formula, symmetry, system, functional, remark, average volume per atom [Å3/atom], lab value
hexagonal MnSb, -, +1% (0001) biaxial strain, GGA-PBE, -, 20.6, unstrained MnSb (P63/mmc): volume = 21.26 Å³/atom (diffraction)
PtNi2, P2/m, +1% (001) biaxial strain, GGA-PBEsol, -, 12.3, -
HfVSe4, Pc, -, SevenNet-l3i5 (machine-learned potential), -, 22.2, -
Ca3ZnF8, Cmmm, -, PET-MAD-S 1.6 (machine-learned potential), -, 12.6, -
Dion–Jacobson RbLaTa2O7, -, +1% (110) biaxial strain, PET-OMAD-S (machine-learned potential), -, 15.6, -
nickeline (NiAs), P63/mmc, at 10 GPa, r2SCAN+rVV10, -, 13.2, NiAs (P63/mmc) at ambient pressure: volume = 14.07 Å³/atom (diffraction)
ordered W0.5Mo0.5N, P-3m1, +2% (11-20) biaxial strain, SevenNet-0 (machine-learned potential), -, 10.5, -
CSi3O8, P3, -, r²SCAN, -, 13.2, -
PbCdSe2, P3m1, at 2 GPa, LAK, -, 33.8, -
Ga3Te2S, P-3m1, ordered P-3m1 structure with 17% unlike-atom pairs, r²SCAN, -, 22.8, -
GaBi, R-3m, -, GGA-PBE, -, 26.9, -
Ge2HfTiO6, I4mm, -, r²SCAN, -, 13.2, -
Ti2CN, R-3m, -, PET-OMat-S (machine-learned potential), -, 9.9, -
MnFe2CoGe2, P3m1, -, GGA-PBEsol, -, 11.4, -
YTaO4, P-4m2, -, MACE-MPA-0+D3(BJ) (machine-learned potential), -, 11.4, YTaO4 (P2/c): volume = 12.21 Å³/atom (diffraction)
MgPbGe2N4, Cm, pressure: 8 GPa, CHGNet 0.3.0+D3(BJ) (machine-learned potential), -, 12.5, -
GeSiO4, I-4, -, GGA-PBEsol, -, 15.5, -
Na2AgSn, P6_3/mmc, -, GGA-PBE, -, 26.7, -
YF3, P-3m1, pressure: 12 GPa, PET-OMat-S+D3(BJ) (machine-learned potential), -, 13.1, YF3 (Pnma) at ambient pressure: volume = 11.95 Å³/atom (diffraction)
InAl2AsP2, Cm, -, GGA-PBE, -, 23.4, -
Ge6SSe2Te3, C2, -, GGA-PBE, -, 25.6, -
Co3NiSi4, P2_1, +1.5% (100) biaxial strain, PET-OMat-S (machine-learned potential), -, 11.2, -
GeSc2Te4, Cccm, -, PET-OMat-S (machine-learned potential), -, 29.6, -
tetragonal KHF2, -, -1.5% strain applied along the [110] axis, GGA-PBEsol, -, 13.2, unstrained KHF2 (I4/mcm): volume = 13.68 Å³/atom (diffraction)
Pt4Co2Ge3, Amm2, +1% (001) biaxial strain, GGA-PBE, -, 14.7, -
Ge2ZrTiO6, I4mm, -, GGA-PBE, doubtful: it relaxed to a cell whose proportions differ from the given one's by over 8%, 14.2, -
zincblende Si0.5Ge0.5, -, -, MACE-MPA-0 (machine-learned potential), -, 21.7, -
SiC, I-4m2, -, r²SCAN, -, 10.7, SiC (R3m): volume = 10.33 Å³/atom (diffraction)
Ba3SnTi2O9, Amm2, -, r²SCAN, -, 13.4, -
WMoP2Br2, P-6m2, at 2 GPa, rev-vdW-DF2, -, 18.1, -
BeLa3PS4, P-43m, -, GGA-PBEsol, -, 24.9, -
Ta3Nb3C2S4, P-3m1, -, GGA-PBEsol, -, 14.0, -